formula  space group  case  theory  remark  result  measured
hcp metallic silver  P6₃/mmc, no. 194  (0001) slab, film thickness 11.7 Å  GGA-PBEsol  doubtful: the k-mesh, or the interpolation on it, may be too coarse  work function 4.56 eV  Ag (Fm-3m): work function 4.6 eV (approximate)
Zn₅MgO₆  C2, no. 5  (100) slab, film thickness 14.5 Å  GGA-PBEsol  -  surface energy per unit area 1.06 J/m^2  -
TaTiNb2C2  P3m1  -  GGA-PBE  -  DOS within ~0.4 eV of EF 0.591 states/eV per atom  -
Zn₃Li₂Te₄  P-43m, no. 215  -  GGA-PBEsol  -  mass density 5.116 g/cc; average nearest-neighbor distance ⟨dNN⟩ 2.662 Å; unit-cell edge length a 6.161 Å; average distance from Li to its 4 nearest neighbors 2.668 Å  -
Ti₅C₂N₃  C2/m, no. 12  (100) slab, film thickness 17.5 Å  GGA-PBE  -  surface energy per unit area 3.84 J/m^2  -
ordered Hf₀.₅Zr₀.₅Al₃  I4mm, no. 107  (100) slab, film thickness 4.0 Å  GGA-PBEsol  -  surface energy per unit area 1.89 J/m^2  -
lutetium(III) fluoride  P-3m1, no. 164  (10-10) slab, film thickness 16.5 Å  HSE06@PBE  -  EA 1.58 eV  -
SnC  P63mc  -  GGA-PBE  -  unit-cell edge length a 3.595 Å; length of lattice vector c 17.62 Å  -
ScYN₂  P4/mmm, no. 123  (110) slab, film thickness 9.5 Å  GGA-PBE  -  EA 3.01 eV  -
Co₅Ru  P2/m, no. 10  -  PET-OMat-S (machine-learned potential)  -  V/N 11.4 Å^3/atom  -
InAl₂N₃  Cmc2₁, no. 36  neutral Al on the In site, 48-site supercell, all Δμ = 0 relative to the elemental phases  SevenNet-l3i5 (machine-learned potential)  -  defect formation energy -2.63 eV  -
Ni₂PdCo₃Fe₆  Cmmm, no. 65  neutral Ni on the Fe site (next to 4 Co, 4 Fe and 4 Ni), 24-atom simulation cell  GGA-PBEsol  -  mean outward relaxation of the nearest neighbours around the defect -0.015 Å; largest displacement magnitude among host-lattice atoms 0.028 Å  -
ordered W₀.₅Mo₀.₅O₃  P4mm, no. 99  neutral Mo vacancy, 32-atom simulation cell  PBEsol+U  doubtful: a missing or small moment may come from starting with too little spin, or none  net magnetic moment of the simulation cell (spin only) 0.001 μ_B; max. atomic spin moment ms 0.002 μ_B  -
SnNbSe₂Te₂  P2/m, no. 10  freestanding sheet, 2-layer  rev-vdW-DF2  -  work function 5.39 eV  -
ordered Sn₀.₅Si₀.₅O₂  Cmmm, no. 65  neutral Si vacancy, 24-atom supercell at +0.8% (001) epitaxial strain, {001} in tetragonal indexing  GGA-PBEsol  -  net magnetic moment of the simulation cell (spin only) 3.97 μ_B; max. atomic spin moment ms 0.490 μ_B  -
InSc₂YN₄  I-4m2, no. 119  (100) slab, film thickness 11.7 Å  GGA-PBE  -  EA 2.85 eV  -
Ti₂ZrPb₃O₉  Pmm2, no. 25  neutral O vacancy (site 6 of 6), 30-atom simulation cell  HSE  -  theoretical widest DOS gap near the Fermi level EF 2.285 eV; theoretical energy gap between occupied and unoccupied states 1.228 eV  -
C15 CaIr2  Fd-3m  -  GGA-PBEsol  -  DOS within ~0.4 eV of EF 0.887 states/eV per atom  -
wurtzite gallium mononitride  -  neutral N interstitial, supercell size: 36 atoms, chemical potential limit: N-rich  LDA  doubtful: it includes the strain energy of another functional's geometry  defect formation energy 3.57 eV  -
Ga₂CS  P3m1, no. 156  Cd dopant on a Ga site (3-fold site), with 12.5% cadmium and +2% equibiaxial strain parallel to (0001) in the ordered crystal's frame  PBE+D3  -  theoretical widest DOS gap near the Fermi level EF 0.461 eV; theoretical energy gap between occupied and unoccupied states 0.000 eV  -
ordered Ge₀.₅Si₀.₅CrTe₃  R3, no. 146  freestanding sheet, 1L  r²SCAN  -  EA 4.46 eV  -
Zn2SeTe  P3m1  -  LDA  -  theoretical minimum direct band gap 0.448 eV  ZnSe0.5Te0.5 (alloy, F-43m): band gap 2.12 eV
1H-AlCaSi  P-6m2, no. 187  (11-20) slab, film thickness 12.6 Å  GGA-PBEsol  -  theoretical VBM–CBM gap 0.00 eV  bulk AlCaSi (P-6m2): band gap 0 eV (a metal, no gap)
Ti₅SiN₈  I-4, no. 82  neutral N interstitial, 28-site supercell, all Δμ = 0 relative to the elemental phases  GGA-PBEsol  doubtful: it includes the strain energy of another functional's geometry  defect formation energy 1.64 eV  -